Calculated properties

β-LiAl (Fd-3m) (+2% uniaxial strain along [001]) was studied in PBE+D3(BJ), where its V/N equals 15.3 Å³ per atom.

Ba$_{2}$O$_{6}$TiZr (P4/mmm) (+2.4% uniaxial deformation along [100]) was studied in LDA, where its V/N equals 13.5 Å³ per atom.

ZrTiS4 (P-3m1) was studied in LDA, where its V/N equals 19.1 Å³ per atom.

Within GFN1-xTB (tight binding), Al$_{4}$AsP$_{2}$Sb (Pmm2) (-1% uniaxial deformation along [010]) is found to have a V/N of 22.1 Å³ per atom.

AlMo$_{2}$Ni (Pmm2) (8 GPa) was studied in MACE-MPA-0 (machine-learned potential), where its V/N equals 13.5 Å³ per atom.

Within LDA, Cd$_{3}$S$_{2}$Se (P3m1) is found to have a V/N of 24.8 Å³ per atom.

BaCa2F6 (P-3m1) (P3m1 order with 17% unlike pairs) was studied in PET-MAD-S 1.6+D3(BJ) (machine-learned potential), where its V/N equals 15.4 Å³ per atom.

As measured, MnO4S (Cmcm) has a volume of 12.09 Å³/atom (diffraction). MnO$_{4}$S (Cmcm) (FM spin arrangement) was studied in PBEsol, where its V/N equals 12.0 Å³ per atom.

In2AlGaO6 (R3) was studied in PET-OMAD-S+D3(BJ) (machine-learned potential), where its V/N equals 10.7 Å³ per atom.

Within rigid-ion Morse (force field), Ba$_{3}$O$_{5}$Ti (I4/mcm) (-1% (110) biaxial strain) is found to have a V/N of 17.8 Å³ per atom.

HfO$_{4}$Ti (I-4m2) (+2% uniaxial deformation along [001]) was studied in RPBE, where its V/N equals 13.4 Å³ per atom.

HfO$_{4}$Sn (Cmmm) (+1.6% (001) biaxial strain) was studied in PBEsol, where its V/N equals 12.6 Å³ per atom.

ZrTaC2 (P4/mmm) was studied in MACE-MPA-0 (machine-learned potential), where its V/N equals 12.1 Å³ per atom.

In experiments on unstrained NaSb (P21/c), the volume is 29.80 Å³/atom (diffraction). Within PET-MAD-S 1.6+D3(BJ) (machine-learned potential), NaSb (P2$_{1}$/c) (-2.4% (100) biaxial strain) is found to have a V/N of 27.4 Å³ per atom.

Within MACE-MPA-0 (machine-learned potential), NVZr$_{2}$ (P6$_{3}$/mmc) is found to have a V/N of 15.8 Å³ per atom.

As measured, unstrained O4WZn (P2/c) has a volume of 11.03 Å³/atom (diffraction). wolframite-type O$_{4}$WZn (+2% (100) biaxial strain) was studied in PBE, where its V/N equals 11.7 Å³ per atom.